* TaWS4 (R3m, no. 160), (1,1) superlattice: LDA volume 17.2 Å³ per atom
* cubic antiperovskite Ca3GeO (Pm-3m, no. 221): r2SCAN+D3(BJ)-ATM volume 20.5 Å³ per atom [lab value: volume 21.14 Å³/atom (diffraction)]
* LaAlTeSe (Pm, no. 6), (1,1) superlattice: PBEsol volume 26.5 Å³ per atom
* La2Rh4Si4ON (P4/nmm, no. 129), (2,2) superlattice: SevenNet-l3i5 (machine-learned potential) volume 16.5 Å³ per atom
* W2Rh4CuNi (P4/mmm, no. 123), (1,1) superlattice: r2SCAN volume 13.6 Å³ per atom
* TiNbIr2SiGe (P-6m2, no. 187), (2,2) superlattice: MS-PBEl volume 14.8 Å³ per atom
* Zr2InN (R-3m, no. 166): MACE-MPA-0 (machine-learned potential) volume 17.6 Å³ per atom
* Ti3Nb3Si2 (Pmm2, no. 25), (1,1) superlattice: r2SCAN volume 16.1 Å³ per atom